With PET-OMat-S (machine-learned potential), we obtain for hexagonal Ga2S3 an average volume per atom of 22.9 A^3/atom. Measurements on Ga2S3 (Cc) find a volume of 21.34 Å³/atom (294 K, diffraction).
Calculations on CdHgZn2Te2Se2 (space group P2) with r²SCAN+D3(BJ)+SOC yield an average volume per atom of 28.1 A^3/atom.
Calculations on monoclinic Ca3V2O8 (space group C2/m) with DFT (PBEsol) yield an average volume per atom of 12.8 A^3/atom.
With DFT (r2SCAN), we obtain for orthorhombic Ca3SiO (space group Imma) (-1.2% uniaxial strain along [010]) an average volume per atom of 20.6 A^3/atom. In experiments on unstrained Ca3SiO (Pnma), the volume is 20.98 Å³/atom (diffraction).
Calculations on hexagonal ZrAgAl (space group P-6m2) (-0.75% uniaxial strain along [0001]) with DFT (PBEsol) yield an average volume per atom of 18.1 A^3/atom.
Calculations on Ba3Sb2O8 (space group R-3m) with hybrid DFT (HSE06) yield an average volume per atom of 17.6 A^3/atom.
Calculations on tetragonal Nb4W (space group I4/m) (+0.75% biaxial strain in the (001) plane) with rev-vdW-DF2 yield an average volume per atom of 17.5 A^3/atom.
Calculations on Au2Ga2GeO6 (space group C2/m) (at 9 GPa) with DFT (r2SCAN) yield an average volume per atom of 12.0 A^3/atom.
With hybrid DFT (HSE06), we obtain for monoclinic Sr2MnZnO2Se2 (space group Cm) an average volume per atom of 21.2 A^3/atom.
With DFT (r2SCAN), we obtain for tetragonal BaCaSbF (space group P4/nmm) an average volume per atom of 29.7 A^3/atom.
Calculations on orthorhombic PtSiGe (space group Pmn2_1) with DFT (PBEsol) yield an average volume per atom of 16.6 A^3/atom.
Calculations on tetragonal ordered Si0.5Ge0.1Sn0.4 (space group I-4m2) (at 4 GPa) with PBEsol+D3(BJ) yield an average volume per atom of 24.1 A^3/atom.
With PET-MAD-S 1.6 (machine-learned potential), we obtain for L12 Pt3Ga an average volume per atom of 14.9 A^3/atom. Measurements on Pt3Ga (P4/mbm) find a volume of 14.76 Å³/atom (diffraction).
Calculations on rhombohedral Cd3MnSe4 (space group R3m) with HSE12s (remark: not the ground state) yield an average volume per atom of 28.3 A^3/atom.
Calculations on tetragonal BaSr2Zn (space group I4/mmm) with DFT (r2SCAN) yield an average volume per atom of 44.2 A^3/atom.
With DFT (PBEsol), we obtain for tetragonal InScCu2O2Te2 (space group P4mm) (at 15 GPa) an average volume per atom of 14.9 A^3/atom.